Computed values

formula	symmetry	system	experiment	functional	remark	result
YLuH₄	P4/nmm	superlattice period 2 + 2	-	r²SCAN	-	average DOS within approximately ±0.4 eV of the Fermi level 0.194 states/eV per atom
ScRhCu₄	F4̄3m	-	-	PET-OMAD-S (machine-learned potential)	-	longitudinal acoustic velocity (polycrystalline average) 5.196 km/s; polycrystalline transverse sound velocity 2.588 km/s; ΘD (elastic) 368.5 K
Ba₂La₄SO₇	R3m	+4.5% isotropic strain within the (0001) plane	-	r²SCAN	without LO-TO splitting	highest-frequency Γ mode without LO–TO splitting 437 cm-1
beta-As2Te3	R-3m	+1.6% biaxial strain in the (0001) plane, other dimensions held	-	rVV10	-	lowest zone-centre optic mode frequency (negative when imaginary) -60.31 cm-1
Ti₄CoCu₃	P4mm	-	-	vdW-DF-cx	-	average DOS within approximately ±0.2 eV of the Fermi level 0.792 states/eV per atom
platinum diantimonide	Fm3̄m	-	PtSb2 (Pa-3): highest zone-centre phonon = 202 cm⁻¹ (single crystal, 295 K, far-infrared reflectivity)	BEEF-vdW	without LO-TO splitting	highest-frequency Γ mode without LO–TO splitting 124 cm-1
HfZrO4	Pmn21	-1.5% uniaxial strain along [100]	-	DD-r2SCANH	-	computed minimum direct band gap 4.980 eV
ordered Sc₂P₀.₅As₀.₅Bi	P2/m	under 1 GPa pressure	-	r²SCAN	without LO-TO splitting	highest-frequency Γ mode without LO–TO splitting 286 cm-1
ordered In₀.₆Al₀.₄P₀.₈Sb₀.₂	R3m	+3% isotropic strain within the (0001) plane	-	HSE06	-	volume 26.3 Å3/atom
SrRu₂As₂	I4/mmm	-	-	r²SCAN	-	ΔEf -0.78 eV per atom
CMn2	P-3m1	-	-	PBEsol	-	volume 9.5 Å3/atom
KCu4S3	P4/mmm	-	-	LDA	-	volume 16.0 Å3/atom
Ga₂SiTe	I4̄2d	-	-	PBEsol+D3	-	ΘD (elastic) 291.5 K
Ca₂N₂S	C2/c	-	-	PBEsol+D3(BJ)	-	average DOS within approximately ±0.4 eV of the Fermi level 0.507 states/eV per atom
germanium dioxide	C2/c	-	GeO2 (P42/mnm): volume = 9.22 Å³/atom (diffraction)	rigid-ion Morse (force field)	-	volume 14.2 Å3/atom
Sr₂PdPtPb₆	Amm2	-	-	HSE06	-	computed band gap 0.00 eV
Ba3SrAg4Te6	Cm	-	-	PET-OMAD-S (machine-learned potential)	-	shear modulus (VRH average) 17.24 GPa; Hill-averaged Young's modulus 44.70 GPa; isotropic Poisson ratio (VRH) 0.296; longitudinal acoustic velocity (polycrystalline average) 3.050 km/s; polycrystalline transverse sound velocity 1.641 km/s; ΘD (elastic) 172.8 K
MgHfPd₂	Cmmm	-	-	r²SCAN	-	a-axis lattice constant 4.617 angstrom; cell parameter along the b axis 4.622 angstrom; unit-cell edge length c 6.526 angstrom; ρ 9.913 g/cm³; avg. NN distance rNN 2.811 angstrom; mean interatomic distance between palladium and its 14 nearest neighbouring atoms 3.015 angstrom
ordered Hf₀.₅Zr₀.₅Cu	P4mm	-	-	r2SCAN+SOC	-	ΔEf -0.15 eV per atom
Ba2ZrTiN4	I-4	-	-	PET-OMAD-S (machine-learned potential)	-	volume 17.9 Å3/atom
ordered Y₂Si₀.₅Ge₁.₅O₇	Pm	-	-	PBEsol	-	ΔEf -2.81 eV per atom
LiPtF₆	R3̄	-	-	PBEsol	-	average DOS within approximately ±0.2 eV of the Fermi level 1.102 states/eV per atom
TiCr₃Al₂	P4/mmm	-	-	PBEsol	-	average DOS within approximately ±0.2 eV of the Fermi level 0.998 states/eV per atom; DOS spin polarization near EF -10.94 %; highest spin magnetic moment among all atomic sites 2.458 μB
MnAl5	P-62m	+1.5% biaxial strain in the (0001) plane	-	SCAN	doubtful	energy difference ΔE with respect to the unstrained lattice 5.766 meV per atom
Mg2Pd2Al	Immm	-	-	r²SCAN	-	electron-phonon coupling strength λ 0.458; average distance an electron travels between collisions at 300 K 9.973 nm
Cs₂LiAlCl₆	Fm3̄m	(111) biaxial strain, ε∥ = +2.25%, ε⊥ = 0	-	r²SCAN	-	lowest zone-centre optic mode frequency (negative when imaginary) -63.09 cm-1
TiTeSe	Cm	-	-	HSE12+SOC	-	average DOS within approximately ±0.4 eV of the Fermi level 0.217 states/eV per atom
In₂GaAl₃P₆	P4̄m2	-	-	PBEsol	-	harmonic mean of the directional hole effective masses 0.263 mₑ; shear modulus (VRH average) 41.05 GPa; Hill-averaged Young's modulus 105.1 GPa; second-order elastic constant C11 143.4 GPa; second-order elastic constant C12 35.09 GPa
Pt₃Zn	I4/mmm	-	-	WC	-	average DOS within approximately ±0.2 eV of the Fermi level 1.160 states/eV per atom; Fermi-surface average of vF 2.553 10⁵ m/s
Pt2CoAl	P4/mmm	-	-	HSE12	-	polycrystalline transverse sound velocity 2.572 km/s; ΘD (elastic) 355.1 K
HfTaNb₄N₆	P6̄m2	-	-	PET-MAD-S 1.6 (machine-learned potential)	-	volume 10.8 Å3/atom
Cs2AgAlCl6	Fm-3m	-	-	r2SCAN+D3(BJ)	-	lowest zone-centre optic mode frequency (negative when imaginary) 58.75 cm-1; mean high-frequency relative permittivity 3.187; mean long-wavelength refractive index 1.785; signed birefringence (nε − nω) 0.000